DFT results

Crystal  Space group  Theory  Remark  Result  experiment
P2S8Zn3  P-4n2  BEEF-vdW  -  lattice constant a 7.941 Å; lattice constant c 9.240 Å  a = 7.823, c = 9.053 Å (diffraction)
PbFCl-type ClLaO  -  BEEF-vdW  -  lattice constant a 4.148 Å; lattice constant c 7.036 Å  a = 4.119, c = 6.883 Å (298 K)
NaOsO3  Pnma  optB86b-vdW  -  lattice constant a 5.389 Å; lattice constant b 7.574 Å; lattice constant c 5.326 Å  a = 5.338, b = 5.383, c = 7.582 Å (orthorhombic perovskite, single crystal, Pbnm setting, single-crystal XRD, on the paper's own axes)
tetragonal BFe2  I4/mcm  r²SCAN+D3  -  lattice constant a 5.071 Å; lattice constant c 4.218 Å  a = 5.11 Å (body-centered tetragonal)
GdNi  Cmcm  vdW-DF3-opt2  -  lattice constant a 3.708 Å; lattice constant b 10.229 Å; lattice constant c 4.204 Å  a = 3.778, b = 10.365, c = 4.221 Å (diffraction, on the paper's own axes)
AsSb  R3m  B3LYP  it relaxed far from the starting structure  lattice constant a 3.921 Å; lattice constant c 28.273 Å  a = 4.066, c = 10.889 Å (single crystal, 295 K, single-crystal X-ray diffraction)
monoclinic NiP2  C2/c  revTPSS  -  lattice constant a 6.281 Å; lattice constant b 5.595 Å; lattice constant c 5.595 Å; cell angle β 120.48 degrees  a = 6.374, b = 5.616, c = 5.629 Å (single crystal, 100 K, single-crystal X-ray diffraction, on the paper's own axes)
BaV2O6·H2O  P2_12_12_1  PBE  -  lattice constant a 7.455 Å; lattice constant b 9.080 Å; lattice constant c 10.276 Å  -
C15 ScAl2  Fd-3m  revPBE  -  lattice constant a 7.633 Å  a = 7.58 Å (Cu2Mg type)
zinc-blende HgSe  F-43m  PBEsol  -  lattice constant a 6.133 Å  a = 6.085 Å (zincblende, 300 K)
YAu3  Pmmn  vdW-DF2  -  lattice constant a 5.172 Å; lattice constant b 6.666 Å; lattice constant c 5.274 Å  -
L21 Co2MnSn  -  PBE  -  lattice constant a 5.987 Å  a = 6 Å (L2_1 full Heusler)
olivine-type S4Tm2Zn  -  r²SCAN0  -  lattice constant a 13.285 Å; lattice constant b 7.733 Å; lattice constant c 6.256 Å  a = 13.308, b = 7.769, c = 6.285 Å (diffraction, on the paper's own axes)
CaCu5-type LaNi5  P6/mmm  revTPSS  -  lattice constant a 4.922 Å; lattice constant c 3.913 Å  a = 5.017, c = 3.987 Å (quoted from Buschow and van Mal)
zircon-type EuO4V  -  vdW-DF3-opt2  -  lattice constant a 7.267 Å; lattice constant c 6.384 Å  a = 7.236, c = 6.366 Å (powder XRD at ambient conditions)
MAX-phase AlCCr2  -  r²SCANh  -  lattice constant a 2.858 Å; lattice constant c 12.903 Å  a = 2.86, c = 12.82 Å (H phase)
orthoferrite FeO3Sm  Pnma  r²SCAN+U  -  lattice constant a 5.626 Å; lattice constant b 7.716 Å; lattice constant c 5.384 Å  a = 5.402, b = 5.591, c = 7.711 Å (orthorhombic perovskite, 300 K, Pbnm setting, powder XRD, on the paper's own axes)
FeB-type NiY  -  HSE06+D3  -  lattice constant a 6.685 Å; lattice constant b 4.319 Å; lattice constant c 5.204 Å  a = 7.12 Å (single crystal, single-crystal rotation and Weissenberg X-ray photographs, on the paper's own axes)
Br3Mo  Pmmn  PBE+D3  -  lattice constant a 6.032 Å; lattice constant b 11.389 Å; lattice constant c 6.586 Å  a = 6.077, b = 11.442, c = 6.605 Å (298 K, diffraction, on the paper's own axes)
Tm2CdS4  Fd-3m  PBE  -  lattice constant a 11.183 Å  a = 11.085 Å (spinel)
L21 AlNi2Zr  -  r²SCANh  -  lattice constant a 6.075 Å  a = 6.123 Å (Cu2MnAl type)
Al3Pt2  P-3m1  RPBE  -  lattice constant a 4.265 Å; lattice constant c 5.261 Å  a = 4.207, c = 5.173 Å (Ni2Al3 type, powder XRD with LaB6 standard)
I5LaO16V  P2_1/c  BLYP  -  lattice constant a 7.856 Å; lattice constant b 18.687 Å; lattice constant c 13.050 Å; cell angle β 124.24 degrees  -
tetragonal TlSe  I4/mcm  r²SCAN0  -  lattice constant a 8.132 Å; lattice constant c 7.040 Å  a = 8.04, c = 7.01 Å (TlSe type)